DFT results

crystal & space group & system & method & remark & result & measured \\
\hline
hexagonal La2O3 & P-3m1 & -2% uniaxial strain along [11-20] & PBEsol & without LO-TO splitting & maximum zone-center phonon frequency (no LO-TO splitting) 441 cm^-1 & unstrained La2O3 (P-3m1): highest zone-centre phonon 408 cm⁻¹ (single crystal, Raman spectroscopy) \\
Sc$_3$ZrAu$_2$ & P4/mmm, no. 123 & - & MACE-MPA-0 (machine-learned potential) & - & formation enthalpy -0.53 eV/atom & - \\
Hf$_2$FeCo & P4/mmm, no. 123 & - & rMS-RPBEl & - & magnetization M 0.28 Bohr magnetons per atom & - \\
SiC (silicon carbide) & P$\bar{4}$m2, no. 115 & +0.5% (001) biaxial strain & LDA & - & D(E) averaged from about 0.2 eV below to about 0.2 eV above E$_F$ 0.255 states/eV per atom; ΔE vs. the undeformed cell 0.476 meV/atom; mean in-plane stress σ$_∥$ (positive = tensile) 1.545 GPa & - \\
Ti$_2$ZrMoS$_8$ & P2/m, no. 10 & - & r²SCAN+rVV10 & doubtful; without LO-TO splitting & maximum zone-center phonon frequency (no LO-TO splitting) 384 cm^-1 & - \\
La$_2$Fe$_2$O$_3$S$_2$ & I4/mmm, no. 139 & [110] axis strained uniaxially by +1.2% & r2SCAN & - & mean strain normal to the load axis -0.396 % & - \\
In5CuSe6S2 & R3m & - & r2SCAN & - & D(E) averaged from about 0.4 eV below to about 0.4 eV above E$_F$ 0.262 states/eV per atom & - \\
ScRhPtSn & I-4m2 & +1.5% biaxial strain in the (110) plane & MVS & - & D(E) averaged from about 0.2 eV below to about 0.2 eV above E$_F$ 0.363 states/eV per atom; Fermi-surface average of v$_F$ 3.107 10⁵ m/s & - \\
Ag$_2$Te$_2$Se & C2/m, no. 12 & - & LDA (VWN) & - & theoretical bandgap 0.00 eV & - \\
Ca3Mg2Cu2P4 & P-3m1 & - & MACE-MPA-0+D3(BJ) (machine-learned potential) & - & polycrystalline shear modulus in the Voigt-Reuss-Hill approximation 51.58 GPa; E$_{Hill}$ 126.4 GPa; c$_{11}$ 159.4 GPa; c$_{12}$ 51.94 GPa; c$_{13}$ 42.39 GPa; c$_{33}$ 110.2 GPa & - \\
TaAu & P4/mmm & - & PBEsol & - & Debye temperature from elastic constants 272.5 K & - \\
Mg$_3$Cd$_2$HgSe$_6$ & P3m1, no. 156 & under an applied pressure of 8 GPa & r2SCAN & - & hole eff. mass (directional harmonic avg.) 0.400 mₑ & - \\